Simulation summary

With PBEsol, we obtain for AgCd$_2$AlSe$_4$ [No. 8] ([100] axis strained uniaxially by +1.5%) a theoretical VBM–CBM gap of 0.16 eV.
With r2SCAN, we obtain for MnFeGe$_2$ [No. 123] (constrained to the MnFeSi$_2$ lattice) a theoretical VBM–CBM gap of 0.00 eV.
With HSE06, we obtain for Zr3HfSe2Te6 [P2/m] (+1.2% biaxial strain in the (010) plane) a theoretical VBM–CBM gap of 0.00 eV.
With MVS, we obtain for Rb2GeBr3Cl2I [Cm] a theoretical VBM–CBM gap of 1.23 eV.
Calculations on CrCo$_2$ [No. 63] (-2% (001) biaxial strain) with HSE06 yield a theoretical VBM–CBM gap of 0.00 eV.
With HSE06, we obtain for Sr$_2$Sc$_2$O$_5$ [No. 123] (-2.25% (100) biaxial strain) a theoretical VBM–CBM gap of 3.60 eV.
Calculations on Cu$_2$HgSnSTe$_3$ [No. 8] ([010] axis strained uniaxially by +1%) with BEEF-vdW yield a theoretical VBM–CBM gap of 0.00 eV.
With r2SCAN, we obtain for ZnGeSb$_2$ [No. 160] a theoretical VBM–CBM gap of 0.00 eV.
With PBEsol, we obtain for Pt$_5$Co$_2$Sn [No. 139] (constrained to the Ni$_5$Co$_2$Sn lattice) a theoretical VBM–CBM gap of 0.00 eV.
Calculations on NiZnAs [No. 216] with PBEsol yield a theoretical VBM–CBM gap of 0.00 eV.
Calculations on a two-dimensional crystal of In$_3$Ga$_3$Se$_4$Te$_2$ with LDA yield a theoretical VBM–CBM gap of 1.14 eV.
Calculations on wurtzite-stannite CZSiS ([010] axis strained uniaxially by +3%) with HSE06 yield a theoretical VBM–CBM gap of 2.75 eV. Experimentally, unstrained Cu2ZnSiS4 (orthorhombic wurtz-stannite, Pmn21) has an optical gap of 3.25 eV (optical band edge).
With HSE06, we obtain for NiSiS2Se [C2/m] (on the lattice of PdSiS2Se) a theoretical VBM–CBM gap of 2.17 eV.
With vdW-DF-cx, we obtain for NbZn$_2$Co [No. 123] a theoretical VBM–CBM gap of 0.00 eV.
Calculations on LaPdPtGe2 [I-4m2] (on the lattice of CaPdPtGe2) with r2SCAN+SOC yield a theoretical VBM–CBM gap of 0.00 eV.
With PBE0, we obtain for ordered Hg$_{0.5}$Zn$_{0.5}$S$_{0.5}$Se$_{0.5}$ [No. 160] (under biaxial strain of +3% in the (0001) plane, other dimensions fixed) a theoretical VBM–CBM gap of 1.37 eV.
Calculations on Nb4Mo3Ru2 [P-3m1] with HSE06 yield a theoretical VBM–CBM gap of 0.00 eV.
Calculations on pentacene [No. 2] (P = 2 GPa) with r2SCAN+D3(BJ) yield a theoretical VBM–CBM gap of 0.32 eV. In the lab, C22H14 (P-1) at ambient pressure shows an optical gap of 1.78 eV (10 K, reflectance and transmission).
Calculations on Sr$_2$GaNbO$_6$ [No. 87] with mBJ yield a theoretical VBM–CBM gap of 4.32 eV. As measured, it has a band gap of 3.8 eV (powder, diffuse reflectance).
Calculations on Na$_2$LiNiH$_6$ [No. 225] with v2-sregTM yield a theoretical VBM–CBM gap of 0.00 eV.
Calculations on rhombohedral As2Ga2S3Te3 [R3m] (+1% equibiaxial strain in (0001)) with HSE06 yield a theoretical VBM–CBM gap of 0.00 eV.
With PBEsol, we obtain for Y3PbC [Pm-3m] (-1.6% biaxial strain in the (110) plane) a theoretical VBM–CBM gap of 0.00 eV.
With r2SCAN+D3(BJ), we obtain for RbF$_5$ [No. 141] a theoretical VBM–CBM gap of 1.38 eV.
Calculations on BeAg2SnTe4 (beryllium silver tin telluride) [Ama2] with HSE06 yield a theoretical VBM–CBM gap of 0.51 eV.
With PBEsol, we obtain for PbGeAs$_2$ [No. 122] (P = 4 GPa) (remark: doubtful: it relaxed to a cell whose proportions differ from the given one's by over 8%) a theoretical VBM–CBM gap of 0.00 eV.
With rev-vdW-DF2, we obtain for dibismuth tritelluride [No. 164] (+2% (0001) biaxial strain) a theoretical VBM–CBM gap of 0.38 eV. When unstrained Bi2Te3 (R-3m) is measured, the optical gap is 0.2 eV (infrared transmission and reflection).
With mBEEF, we obtain for WInO$_4$ [No. 164] a theoretical VBM–CBM gap of 4.43 eV.
With HSE06, we obtain for Co$_3$NiAl$_2$ [No. 8] a theoretical VBM–CBM gap of 0.00 eV.
With r2SCAN, we obtain for SrAg$_6$F$_8$ [No. 148] a theoretical VBM–CBM gap of 1.13 eV.
With DD-r2SCANH, we obtain for BaGa4O7 [Pmn21] (+1% biaxial strain in the (001) plane) a theoretical VBM–CBM gap of 6.12 eV.
Calculations on ErV$_2$ [No. 191] with PBEsol yield a theoretical VBM–CBM gap of 0.00 eV.
With HISS, we obtain for anhydrous phase B (Mg$_{14}$Si$_5$O$_{24}$) (+2% (001) biaxial strain) a theoretical VBM–CBM gap of 7.61 eV.